First-principles data

Compound & Space group & System & Method & Result & lab value \\
\hline
PdHfSi & No. 216 & - & AM05 & theoretical energy band gap 0.71 eV & - \\
AlNbN$_2$ & No. 156 & - & PET-OMat-S (machine-learned potential) & enthalpy of formation -0.91 eV/atom & - \\
δ-Al3Ni2 & P-3m1 & - & PBE & density of states N(E) averaged over approximately E$_F$ ± 0.2 eV 0.273 states/eV per atom & - \\
NaCl-type baria & - & - & r²SCAN & theoretical smallest valence-to-conduction band gap at the same k-point 2.370 eV & smallest direct gap = 3.98 eV (NaCl type, single crystal, 2 K, direct gap at X point) \\
Mg$_2$Si (dimagnesium silicide) & No. 225 & +1.6% uniaxial strain along [111] & PBE & mean atomic volume 22.0 A^3/atom & unstrained Mg2Si (Fm-3m): volume = 21.22 Å³/atom (diffraction) \\
AuLi$_3$ & No. 225 & - & PBEsol & enthalpy of formation -0.37 eV/atom & - \\
Mo$_2$Zr Laves phase & - & - & PBEsol & electrical resistivity at 300 K 12.9 uOhm cm & - \\
sulvanite copper niobium sulfide & No. 215 & - & PBEsol & theoretical energy band gap 1.65 eV & - \\
BaMg2Sb2 & P-3m1 & - & AM05 & hole effective mass m$_h$* harmonically averaged over directions 0.225 m_e & - \\
AuY & No. 221 & on the lattice of YCu & r²SCAN & θ$_D$^el 233.9 K & - \\
rock salt lithium chloride & - & - & TASK & hole effective mass m$_h$* harmonically averaged over directions 1.239 m_e & - \\
fluorite cadmium difluoride & No. 225 & +1.6% biaxial strain in the (001) plane & MS2 & mean atomic volume 13.4 A^3/atom & unstrained CdF2 (Fm-3m): volume = 13.03 Å³/atom (diffraction) \\
AgSc$_3$N & No. 221 & - & PBEsol & enthalpy of formation -0.97 eV/atom & - \\
NbHfC$_2$ & No. 141 & - & r²SCAN & single-crystal elastic constant C33 595.3 GPa; single-crystal elastic constant C44 188.9 GPa; VRH Poisson's ratio 0.199; polycrystalline longitudinal sound velocity 7.351 km s⁻¹; speed of sound (shear waves, polycrystal) 4.509 km s⁻¹; θ$_D$^el 650.5 K & - \\
graphite (C) & P63/mmc & -0.5% biaxial strain in the (0001) plane & rev-vdW-DF2 & bulk modulus K 168 GPa & unstrained C (graphite, P63/mmc): bulk modulus = 34 GPa (crystalline graphite) \\
Mg$_2$CdS$_3$ & No. 119 & - & PET-OMAD-S (machine-learned potential) & orientation-averaged phonon thermal conductivity at 300 K 8.608 W/(m K); lattice thermal conductivity κ$_⊥$ (normal to c) at 300 K 9.945 W/(m K); κ$_l$,avg (300 K, no isotope scattering) 8.835 W/(m K) & - \\
Ge2SiC & P-4m2 & +1.5% biaxial strain in the (001) plane & PBEsol & density of states N(E) averaged over approximately E$_F$ ± 0.2 eV 0.065 states/eV per atom; modulus of rigidity (Hill average) 73.35 GPa; Hill-averaged Young's modulus 177.4 GPa; single-crystal elastic constant C11 187.7 GPa; single-crystal elastic constant C12 45.64 GPa; single-crystal elastic constant C13 66.05 GPa & - \\
K2PdBr4 & P4/mmm & - & PET-OMAD-S (machine-learned potential) & modulus of rigidity (Hill average) 6.90 GPa; Hill-averaged Young's modulus 17.30 GPa; single-crystal elastic constant C11 26.10 GPa; single-crystal elastic constant C12 4.39 GPa; single-crystal elastic constant C13 6.16 GPa; single-crystal elastic constant C33 20.03 GPa & - \\
AlBPSb & No. 156 & +2.4% uniaxial strain along [0001] & PBEsol & bulk modulus K 83 GPa & - \\
CrB-type NbB & Cmcm & - & r²SCAN & mean atomic volume 11.4 A^3/atom & volume = 11.39 Å³/atom (diffraction) \\
WSrSe$_4$ & No. 88 & - & PBEsol & hole effective mass m$_h$* harmonically averaged over directions 0.983 m_e & - \\
Ta3NbC4 & Pm-3m & - & PBEsol & ρ 12.95 g cm⁻³; average nearest-neighbor distance 2.221 Å; length of lattice vector a 4.442 Å; mean distance between the niobium site and the 6 closest atoms 2.221 Å & - \\
B2PSb & P-4m2 & at 2 GPa & PBEsol & hole effective mass m$_h$* harmonically averaged over directions 0.238 m_e & - \\
cubic boron monoarsenide & No. 216 & - & PET-MAD-S 1.6 (machine-learned potential) & orientation-averaged phonon thermal conductivity at 300 K 1202 W/(m K); κ$_l$,avg (300 K, no isotope scattering) 1372 W/(m K) & thermal conductivity = 11.4 W/(cm K) (zincblende) \\
rutile tin(IV) oxide & - & - & PET-OMat-S (machine-learned potential) & orientation-averaged phonon thermal conductivity at 300 K 34.83 W/(m K); lattice thermal conductivity κ$_⊥$ (normal to c) at 300 K 28.80 W/(m K); c-axis phonon thermal conductivity κ$_{ph}$ at T = 300 K 46.88 W/(m K); κ$_l$,avg (300 K, no isotope scattering) 36.66 W/(m K) & thermal conductivity = 0.295 W/(cm K) (ceramic, 314.6 K, 98 wt% SnO2, bulk density 6.62 g/cm3), thermal conductivity = 55 W/(m K) (rutile, in the basal plane), thermal conductivity = 98 W/(m K) (along c, 300 K) \\
beta1-trinickel silicide & - & -2.4% uniaxial strain along [110] & PBE & avg. Fermi velocity v$_F$ 1.680 10⁵ m/s; strain energy 6.215 meV/atom; tension-positive uniaxial stress -7.896 GPa & - \\
fluorite-type plumbous fluoride & - & - & PBE & wavenumber of the lowest-lying optical phonon at the Brillouin zone centre (negative if imaginary) 137.4 cm-1 & - \\
CsCl-type RuTi & - & +0.5% biaxial strain in the (001) plane & PBE & mean atomic volume 14.7 A^3/atom & unstrained RuTi (Pm-3m): volume = 14.42 Å³/atom (diffraction) \\
AlCuTi$_2$ & No. 139 & - & PET-OMat-S (machine-learned potential) & mean atomic volume 15.2 A^3/atom & - \\
wurtzite copper monochloride & - & - & PBE & effective mass of electrons 0.22 m_e & CuCl (phase not stated): electron mass = 0.43 m_e (weighted average over directions) \\
zinc blende boron monophosphide & - & +3.38% shear strain between [110] and [001] & revPBE & theoretical energy band gap 1.02 eV & unstrained BP (F-43m): band gap = 2.1 eV (indirect) \\
hcp Ru & P63/mmc & at 6 GPa & PET-OMAD-S (machine-learned potential) & mean atomic volume 13.1 A^3/atom & Ru (P63/mmc) at ambient pressure: volume = 13.55 Å³/atom (diffraction) \\